Crystal & Space group & System & Theory & Remark & Volume [Å³/atom] & experimental value \\
\hline
ordered Mg$_{0.25}$Hg$_{0.5}$Zn$_{0.25}$Te & Pmm2 & -3% axial strain in the [001] direction & r²SCAN & - & 33 & - \\
Nb2Mo2CN3 & P3m1 & +2.4% uniaxial strain along [0001] & GGA-PBEsol & - & 11 & - \\
Mn2FeGa & P4/mmm & - & rMS-RPBEl & doubtful & 12 & - \\
Te & P21 & - & rev-vdW-DF2 & - & 36 & Te (P3121): volume 34.00 Å³/atom (diffraction) \\